Calculated properties

r2SCAN predicts that molybdenum mononitride [Pnma, No. 62] has a mean density of states in a window of roughly ±0.4 eV centred on EF of 0.383 states/eV per atom.
PBEsol gives TaNbRu3 [Cmcm] a mean density of states in a window of roughly ±0.4 eV centred on EF of 0.739 states/eV per atom.
HSE06 gives intermetallic CoRuNi16 [C2/m, No. 12] (at the lattice parameters of CoRuCu16) a mean density of states in a window of roughly ±0.4 eV centred on EF of 0.300 states/eV per atom, a spin polarisation in the vicinity of the Fermi level of -28.54 % and a largest on-site spin moment of 2.269 μB.
r2SCAN gives intermetallic NpNi2 [R-3m, No. 166] (uniaxial ε_[0001] = +1.5%, ε⊥ = 0) a mean density of states in a window of roughly ±0.4 eV centred on EF of 1.149 states/eV per atom, a total energy per atom referenced to zero strain of 2.429 meV atom⁻¹ and a uniaxial stress σ (positive in tension) of 3.458 GPa.
r2SCAN predicts that Si5Se6 [C2/m, No. 12] has a mean density of states in a window of roughly ±0.4 eV centred on EF of 0.324 states/eV per atom.
HSE06+D3(BJ) gives C4H10Br2AuN10 [P-1, No. 2] a mean density of states in a window of roughly ±0.4 eV centred on EF of 0.104 states/eV per atom.
r2SCAN gives T′-type La326 (at a pressure of 8 GPa) (remark: doubtful: two programs disagree under PBEsol) a mean density of states in a window of roughly ±0.4 eV centred on EF of 0.181 states/eV per atom.
PBEsol predicts that intermetallic FeCo3Ni12 [P4/mmm, No. 123] has a mean density of states in a window of roughly ±0.4 eV centred on EF of 1.279 states/eV per atom, a spin polarisation in the vicinity of the Fermi level of -70.47 % and a largest on-site spin moment of 2.785 μB.
rev-vdW-DF2 predicts that NbSn3Se6Te2 [P3m1] has a mean density of states in a window of roughly ±0.4 eV centred on EF of 0.619 states/eV per atom.
r2SCAN predicts that intermetallic Ti5Al6 [Cmmm, No. 65] has a mean density of states in a window of roughly ±0.4 eV centred on EF of 0.660 states/eV per atom.
PBEsol predicts that Sc2ZrNiCu2Ga3 [Cm, No. 8] has a mean density of states in a window of roughly ±0.4 eV centred on EF of 0.518 states/eV per atom and a ΔE relative to the Amm2 configuration of -0.776 meV atom⁻¹.
r2SCAN gives the lanthanum copper selenide La2Cu2Se5 [P42/m, No. 84] a mean density of states in a window of roughly ±0.4 eV centred on EF of 0.314 states/eV per atom.
r2SCAN gives the tin tungsten sulfide SnWS4 [P-4m2, No. 115] a mean density of states in a window of roughly ±0.4 eV centred on EF of 0.303 states/eV per atom.
r2SCAN+rVV10 predicts that the nickel vanadium germanide Ni4V2Ge5 [Ibam, No. 72] (-1% uniaxial strain parallel to [100]) has a mean density of states in a window of roughly ±0.4 eV centred on EF of 0.638 states/eV per atom.
AM05 predicts that Y3ScS4 [Pm-3m] has a mean density of states in a window of roughly ±0.4 eV centred on EF of 0.457 states/eV per atom.
Experimentally, Ca2RuO4 (Pbca) has an ordered moment of 1.3 μB (for Ru, by neutron diffraction, on a powder). PBEsol predicts that dicalcium ruthenate [Cmce, No. 64] (at a pressure of 8 GPa) has a mean density of states in a window of roughly ±0.4 eV centred on EF of 0.407 states/eV per atom, a spin polarisation in the vicinity of the Fermi level of -7.58 % and a largest on-site spin moment of 0.702 μB.